SrPbO2 (space group C2/c) / r2SCAN / volume 18 Å³ per atom
Cs2NaCrF6 (space group Fm-3m) / r²SCAN+U / energy of formation -3.1 eV per atom
EuAlSiN3 (space group Cc) / r2SCAN / largest atomic moment 6.75 μB / magnetisation 1.12 T / lead of parallel spins over the best other order 4 meV per magnetic atom
LuTi2Ga4 (space group I4/mmm) / r2SCAN / bulk modulus 106 GPa
ThSbSe (space group P4/nmm) / r2SCAN / density 8.90 g/cm³ / cohesive energy 5.12 eV/atom / states at Fermi level 0.44 per eV per atom
In3GaP4 (space group P-43m) / HSE06 / calculated least direct gap 1.58 eV / density 4.60 g/cm³ [measured: In0.75Ga0.25P (P63mc): band gap = 1.6 eV (nanostructure, 10 K, photoluminescence assigned to band-to-band emission)]
Mn2FeRh3Si2 (space group R3m) / r2SCAN / net moment 1.1 μB per atom
Li3SCl (space group P63mc), start: r²SCAN / GW (G₀W₀@r²SCAN) / calculated band gap 6.3 eV
PbSnTe2 (space group R-3m) / rev-vdW-DF2 / energy of formation -0.3 eV per atom
tantalum mononitride (space group P63/mmc), ISPIN = 1 / r2SCAN / energy of formation -1.2 eV per atom [measured: TaN (phase not stated): formation enthalpy = -58.2 kcal/mol (298 K)]
Pb2SnF6 (space group Fmm2) / r2SCAN / volume 17 Å³ per atom
Eu2Pd6Cu (space group Fm-3m) / r2SCAN / net moment 0.0 μB per atom
TlLu6Sc5O18 (space group Pc) / HSE06 / calculated band gap 4.6 eV
Zr2InC MAX phase / r2SCAN / volume 18 Å³ per atom
TlPb2F5 (space group Cmcm) / r2SCAN / volume 18 Å³ per atom
LiHfOsBi (space group F-43m) / PBE / volume 18 Å³ per atom
Cu6IrO8Cl (space group Fm-3m) / r2SCAN / largest atomic moment 0.57 μB / magnetisation 0.00 T / lead of parallel spins over the best other order -80 meV per magnetic atom
RbScI3 (space group P63/mmc) / r²SCAN+rVV10 / volume 38 Å³ per atom
Na2MoCl4 (space group P4/mcc) / r²SCAN+U+rVV10 / net moment 0.0 μB per atom
Y3Mg3BeSi2 (space group P-62m) / r2SCAN / net moment 0.1 μB per atom
CaNiF6 (space group R-3) / r2SCAN / bulk modulus 61 GPa
manganese diiodide (space group I-42d) / r²SCAN+U+rVV10 / density 4.39 g/cm³ / energy above competing phases 59 meV/atom [measured: MnI2 (hexagonal, P-3m1): density = 5.04 g/cm³ (298 K)]
HfZrO2S2 (space group R3m) / r²SCAN+rVV10 / energy of formation -2.8 eV per atom
La3Y3ScPd3 (space group P63mc) / PBE / density 6.19 g/cm³ / energy above competing phases 35 meV/atom / cohesive energy 4.57 eV/atom / states at Fermi level 1.67 per eV per atom